First-principles data

TiSnF₆ (space group #225) was studied in DSH, where its calculated minimum direct energy gap equals 6.382 eV. Ga5P4Sb (space group Cm) was studied in PBEsol0, where its calculated minimum direct energy gap equals 2.254 eV. Within DFT-HSE06, Al₂GaN₃ (space group #44) is found to have a calculated minimum direct energy gap of 4.638 eV. Experimentally, Al2GaN3 (alloy, P63mc) has a band gap of 4.87 eV (film, optical transmittance and reflectance). tetragonal silicon(IV) sulfide (biaxially strained by -1.6% in the (100) plane) was studied in DFT-HSE06, where its calculated minimum direct energy gap equals 4.208 eV.